Computed values

formula & symmetry & system & method & remark & result & observed \\
\hline
Mg$_{3}$Rh$_{2}$Ni & Cmmm & - & OFR2 & - & DOS within ~0.2 eV of E$_{F}$ 0.476 states/eV per atom & - \\
MgAg$_{2}$Cu & I4/mmm & -2.4% biaxial strain in the (110) plane & HSE06 hybrid DFT & - & calculated electronic band gap 0.00 eV & - \\
Y$_{2}$AlN$_{3}$ & Immm & +2.4% biaxial strain in the (010) plane & HISS & - & calculated electronic band gap 2.15 eV & - \\
BaCaPtO$_{3}$ & C2/m & - & HSE06 hybrid DFT & - & average volume per atom 15.4 Å^3/atom & - \\
Ga$_{3}$AsSb$_{2}$ & P$\bar{4}$m2 & - & GGA-PBEsol & - & average volume per atom 26.5 Å^3/atom & - \\
cubic ceric oxide & - & +0.75% uniaxial strain along [001] & PET-OMat-S+D3(BJ) (machine-learned potential) & - & average volume per atom 13.4 Å^3/atom & unstrained CeO2 (Fm-3m): volume = 13.18 Å³/atom (298 K, diffraction) \\
MoSnSSe$_{3}$ & P3m1 & - & optB88-vdW & - & average volume per atom 23.3 Å^3/atom & - \\
Ti3Cu3SiGe2 & P-62m & - & r²SCAN+D3(BJ) & - & DOS within ~0.2 eV of E$_{F}$ 0.706 states/eV per atom & - \\
RbKCaH4 & I4mm & - & PBEsol+D3(BJ) & - & harmonic mean of the directional hole effective masses 1.867 m0; isotropic shear modulus μ (Hill approximation) 14.92 GPa; Young's modulus (Voigt–Reuss–Hill average) 36.49 GPa; c$_{11}$ 50.44 GPa; c$_{12}$ 7.27 GPa & - \\
Sr$_{2}$AgAs & R$\bar{3}$m & - & GGA-PBEsol & doubtful & harmonic mean of the directional hole effective masses 0.266 m0 & - \\
Zr$_{3}$Hf$_{3}$Ge$_{2}$Si & P$\bar{6}$2m & - & rMS-RPBEl & - & DOS within ~0.4 eV of E$_{F}$ 0.611 states/eV per atom & - \\
Fe$_{7}$Al$_{2}$ & P$\bar{3}$m1 & - & r2SCAN meta-GGA & - & DOS within ~0.2 eV of E$_{F}$ 0.495 states/eV per atom; spin polarization near E$_{F}$ -40.36 %; maximum site-projected spin moment 2.663 μ_B & - \\
PbMgSnTe$_{3}$ & Imm2 & - & MVS & - & CBM effective mass 0.24 m0 & - \\
BaLaGa2Ge2 & P-3m1 & - & PET-OMat-S (machine-learned potential) & - & isotropic shear modulus μ (Hill approximation) 37.58 GPa; Young's modulus (Voigt–Reuss–Hill average) 90.42 GPa; c$_{11}$ 104.6 GPa; c$_{12}$ 21.91 GPa; c$_{13}$ 31.96 GPa; c$_{33}$ 77.65 GPa & - \\
FeB-type hafnium monosilicide & Pnma & +1.5% biaxial strain in the (100) plane & HSE12s & - & calculated electronic band gap 0.00 eV & - \\
zirconium orthogermanate & I4$_{1}$/amd & - & GGA-PBEsol & - & CBM effective mass 0.58 m0 & - \\
TaMoSe3Te & P3m1 & - & HSE06+D3(BJ) & - & formation energy -0.73 eV per atom & - \\
Cs$_{2}$SnHgCl$_{6}$ & R$\bar{3}$ & on the lattice of Cs2SnHgBr6 & HSEsol & - & calculated electronic band gap 1.53 eV & - \\
Y2In2Se5S & Cm & -1.5% uniaxial strain along [001] & r²SCAN+D3(BJ) & - & longest center-to-vertex distance in the Se coordination polyhedron 2.766 Å; mean strain normal to the load axis 0.499 % & - \\
TiCo$_{2}$Ga & Fm$\bar{3}$m & +3% biaxial strain in the (001) plane & SevenNet-l3i5 (machine-learned potential) & - & average volume per atom 12.6 Å^3/atom & unstrained TiCo2Ga (Fm-3m): volume = 12.50 Å³/atom (diffraction) \\
Cs$_{3}$Sc$_{2}$AlSb$_{3}$H$_{3}$ & R3 & - & PET-MAD-S 1.6+D3(BJ) (machine-learned potential) & without LO-TO splitting & highest Γ-point phonon frequency 1672 cm-1 & - \\
HfNbMo$_{2}$N$_{4}$ & P3m1 & - & HSE06 hybrid DFT & doubtful: the average over energy may be far from the value at the Fermi level itself, and can even change the other way & DOS within ~0.2 eV of E$_{F}$ 0.432 states/eV per atom & - \\
AlGaAsSb & Cc & - & MACE-MPA-0 (machine-learned potential) & - & formation energy -0.27 eV per atom & - \\
Ti3RuCN3 & Pmm2 & - & HSE06 hybrid DFT & doubtful: it includes the strain energy of another functional's geometry & formation energy -1.17 eV per atom & - \\